Simulation summary

formula & symmetry & case & theory & remark & result & lab value \\
\hline
ordered Hf$_{0.5}$Zr$_{0.5}$ & P$\bar{6}$m2 & - & GGA-PBE & - & formation energy 0.00 eV/atom & - \\
ordered NiHf$_{0.5}$Ti$_{0.5}$O$_3$ & R3 & Cu$_{\mathrm{Ni}}$ (site 2 of 2), 1 out of 8 & GGA-PBE & - & net spin moment of the cell 15 μB; largest spin moment on one atom 1.576 μB & - \\
ordered In$_{0.75}$Ga$_{0.25}$P & P$\bar{4}$3m & H$_{\mathrm{i}}^{0}$, 32 atoms per supercell, pure elements as reference & r²SCAN & - & formation energy 1.80 eV & - \\
C14 Laves phase TiFe2 & P63/mmc & - & EAM (force field) & - & volume 13.3 Å³/atom & volume = 12.89 Å³/atom (diffraction) \\
ordered Hf$_{0.75}$Zr$_{0.25}$O$_2$ & P1 & P$_{\mathrm{O}}$ (site 8 of 8), 1 out of 16 & LDA & doubtful: it includes the strain energy of another functional's geometry & substitution energy 8.82 eV & - \\
pyrite-type PtSb$_2$ & Pa$\bar{3}$ & - & r²SCAN & - & density of states within about 0.4 eV of the Fermi level 0.138 states/eV per atom & - \\
PtFe & - & (110)-cut slab, ~8 Å thick, outermost Fe replaced by Mo & GGA-PBEsol & doubtful & mean distance to the nearest neighbour 2.596 Å; height between the outermost atoms 5.731 Å; distance from a replaced site to the nearest atom of the rest of the film 2.609 Å & - \\
ordered Cd$_{0.5}$Zn$_{0.5}$In$_2$O$_4$ & F$\bar{4}$3m & v$_{\mathrm{In}}^{0}$, 28 atoms per supercell, pure elements as reference & PBE+D3 & doubtful: it includes the strain energy of another functional's geometry & formation energy 8.37 eV & - \\